{"compound": "Mg₄Se₃Te", "space_group": "Pm3̄m, no. 221", "system": "under biaxial strain of -2% in the (111) plane", "method": "hybrid DFT (HSE06)", "a [angstrom]": 5.545, "ρ_calc [g/cm³]": 4.500, "⟨d_NN⟩ [angstrom]": 2.773, "shortest Mg–neighbor distance in the first coordination shell [angstrom]": 2.773, "maximum first-shell bond length around magnesium [angstrom]": 2.773, "perpendicular strain ε_⊥ along the (111) normal [%]": 1.168}
{"compound": "Co₂Si₃Ta", "space_group": "P4̄m2, no. 115", "method": "DFT (r2SCAN)", "remark": "without LO-TO splitting", "highest phonon wavenumber at q = 0 (without LO–TO splitting) [cm⁻¹]": 378}
{"compound": "Ni₂Sc₂Sn", "space_group": "Immm, no. 71", "method": "DFT (r2SCAN)", "heat of formation [eV per atom]": -0.6}
{"compound": "MoP", "space_group": "P-6m2", "system": "-2% biaxial strain in the (11-20) plane", "method": "DFT (PBEsol)", "remark": "without LO-TO splitting", "highest phonon wavenumber at q = 0 (without LO–TO splitting) [cm⁻¹]": 429, "expt.": "unstrained MoP (P-6m2): highest zone-centre phonon = 409 cm⁻¹ (single crystal, Raman at room temperature)"}